Task: estimate the DFT-PBE result for a two-dimensional crystal of VSnS2Se2 (in-plane uniaxial ε = -0.75%, ⊥ shortest lattice translation).
Answer: DOS within ~0.2 eV of EF 0.509 states/eV per atom, spin polarisation in the vicinity of the Fermi level 61.34 %, largest atomic spin magnetic moment 0.922 μB, E_strain 0.519 meV per atom and σ2D (uniaxial, tensile positive) -0.478 N/m

Task: estimate the DFT-PBE result for HfSSe (space group R3m) (+2% uniaxial strain along [1-100]).
Answer: directionally averaged hole effective mass (harmonic mean) 0.353 m0, E_strain 1.803 meV per atom and uniaxial stress σ (positive in tension) 1.365 GPa

Q: What does HSE06@PBE give for SnGeSSe (space group Pm, monoclinic) ((001) biaxial strain, ε∥ = +2%, ε⊥ = 0)?
A: The calculated energy band gap is 1.35 eV.

Q: What does DFT-PBE give for Zn2As3I (space group C2/c, monoclinic) (-1.5% uniaxial strain parallel to [010])?
A: The a-axis length is 8.124 Å, the unit-cell parameter b is 9.230 Å, the lattice parameter c is 7.838 Å, the calculated density is 5.535 g/cc, the mean nearest-neighbour distance is 2.531 Å and the min. As–1NN distance is 2.452 Å.

Q: What does DFT-PBEsol give for YSc2Ga3N6 (space group C2, monoclinic) (constrained to the YSc2Al3N6 lattice)?
A: The mean nearest-neighbour distance is 2.095 Å and the average of the 6 shortest interatomic distances from the Ga site is 2.151 Å.

Task: estimate the DFT-PBE result for Y6AlGaN8 (space group C2/m, monoclinic).
Answer: average of the 6 shortest interatomic distances from the Al site 2.235 Å

Task: estimate the DFT-PBEsol result for PbHfO3 (space group Pnma, orthorhombic).
Answer: calculated direct gap Eg,dir 2.633 eV
When PbHfO3 (perovskite, Pbam) is measured, the band gap is 3.4 eV (optical measurement).

Task: estimate the PBE+D3(BJ) result for AlPS2Te2 (space group C2, monoclinic).
Answer: volume per atom 28.5 Å^3/atom

Q: What does PET-OMat-S+D3(BJ) (machine-learned potential) give for WMoS2Se2 (space group Pm, monoclinic)?
A: The volume per atom is 18.7 Å^3/atom.

Q: What does PET-OMat-S (machine-learned potential) give for Cs4BiNbI12 (space group R-3m, rhombohedral)?
A: The E_f is -1.10 eV per atom.

Q: What does DFT-PBEsol give for Ni3Cu4 (space group C2/m) (+1.5% uniaxial strain along [010])?
A: The volume per atom is 11.0 Å^3/atom.

Q: What does DFT-PBEsol give for L12 TiZn3 (space group Pm-3m) (remark: without LO-TO splitting)?
A: The highest phonon wavenumber at q = 0 (without LO–TO splitting) is 264 1/cm.

Q: What does GW (G0W0@PBE) give for tetragonal PbTiO3 (space group P4mm) (-3.6% biaxial strain in the (001) plane)?
A: The calculated direct gap Eg,dir is 4.265 eV.

Task: estimate the DFT-PBEsol result for a two-dimensional crystal of C (remark: without LO-TO splitting).
Answer: highest phonon wavenumber at q = 0 (without LO–TO splitting) 1589 1/cm

Task: estimate the vdW-DF-cx result for CrTaTe4 (space group P2/m, monoclinic) (ferromagnetically ordered).
Answer: DOS within ~0.4 eV of EF 0.453 states/eV per atom, spin polarisation in the vicinity of the Fermi level 6.70 % and largest atomic spin magnetic moment 2.741 μB

Q: What does DFT (LDA) give for Ni7Al2Sn2 (space group P-6m2, hexagonal)?
A: The calculated energy band gap is 0.00 eV.

Task: estimate the DFT-PBEsol result for InAlZnO4 (space group R3m, rhombohedral).
Answer: average electron effective mass 0.25 m0

Q: What does PBE+U give for Na6TiVO7 (space group Pc)?
A: The largest atomic spin magnetic moment is 0.950 μB.

Q: What does DFT-PBE give for HgSnSTe (space group P4/mmm, tetragonal) (P = 1.5 GPa)?
A: The volume per atom is 26.5 Å^3/atom.

Q: What does PET-OMat-S (machine-learned potential) give for CoPt3Si4 (space group Pm, monoclinic)?
A: The shear modulus (VRH average) is 75.18 GPa, the VRH-averaged elastic modulus E is 198.1 GPa, the Poisson's ratio (Voigt–Reuss–Hill average) is 0.318, the aggregate compressional wave velocity VP is 5.077 km/s, the aggregate shear-wave velocity VS is 2.624 km/s and the ΘD (elastic) is 359.6 K.

Q: What does MACE-MPA-0 (machine-learned potential) give for Mn2ZnCuIn8 (space group P422, tetragonal)?
A: The volume per atom is 21.1 Å^3/atom.

Q: What does LDA+U give for Ca2TiSnO6 (space group Pmm2, orthorhombic)?
A: The calculated direct gap Eg,dir is 3.403 eV.

Q: What does DFT-PBE give for InAlO3 (space group R3m, rhombohedral) (-0.8% uniaxial strain parallel to [0001])?
A: The calculated direct gap Eg,dir is 2.272 eV.

Task: estimate the rVV10 result for WMoSi4 (space group Cmme, orthorhombic) (-2% (010) biaxial strain).
Answer: calculated energy band gap 0.00 eV